DFT results

Be3Nb2N4 (space group P-6m2) was studied in r2SCAN, where its net moment equals 0.00 μB per atom.
Hf3N2O3 (space group Cmcm) was studied in r²SCANh, where its volume equals 13.9 Å³ per atom.
Within Eliashberg theory (on r²SCAN's linear response, with PBEsol's spin-orbit correction), KPPtSi2 (space group I4mm) (spin-orbit: if heavy) is found to have a superconducting temperature by isotropic Eliashberg theory in r2SCAN, with any correction for spin-orbit coupling of 8.0 K, a superconducting temperature by anisotropic Eliashberg theory in r2SCAN, with any correction for spin-orbit coupling of 8.8 K, an electron-phonon coupling λ in r2SCAN, with any correction for spin-orbit coupling of 0.83, a logarithmic mean energy of the phonons that couple in r2SCAN, with any correction for spin-orbit coupling of 17.9 meV, a Sommerfeld coefficient γ in r2SCAN, with any correction for spin-orbit coupling of 7.01 mJ/(mol K²) and a London penetration depth without defects in r2SCAN, with any correction for spin-orbit coupling of 70 nm.
Sm2GeO5 (space group C2/c) was studied in HSE06 (remark: 4f levels left out), where its calculated band gap equals 5.71 eV.
Within r²SCAN+rVV10, AgBa4HgSbSi (space group P4/mmm) is found to have a density of 6.09 g/cm³, an energy above competing phases of 85 meV/atom, a cohesive energy of 3.22 eV/atom and a states at Fermi level of 0.05 per eV per atom.
InAlO3 (indium aluminum oxide) (space group R-3) was studied in HSE06, where its volume equals 10.4 Å³ per atom.
Within r2SCAN, Sc4CO3 (space group R-3m) is found to have a net moment of 0.00 μB per atom.
Within r2SCAN, BaY2S4 (barium yttrium sulfide) (space group Pnma) is found to have a shear modulus of 35 GPa and a Young's modulus of 88 GPa.
In experiments on GeTe (Fm-3m), the volume is 27.16 Å³/atom (diffraction). GeTe (space group Pnma) was studied in r2SCAN, where its volume equals 29.9 Å³ per atom.
Within r2SCAN, Mg4RhPt6As6 (magnesium rhodium platinum arsenide) (space group Im-3m) is found to have a volume of 16.6 Å³ per atom.
Within r2SCAN, the (0 1 1) surface plane of AuScS2 (gold scandium sulfide) (space group Pnma) is found to have a surface energy of 0.48 J/m².
Experimentally, CsH (Fm-3m) has a volume of 32.40 Å³/atom (diffraction). rock-salt CsH (space group Fm-3m) was studied in r²SCAN+rVV10, where its volume equals 31.1 Å³ per atom.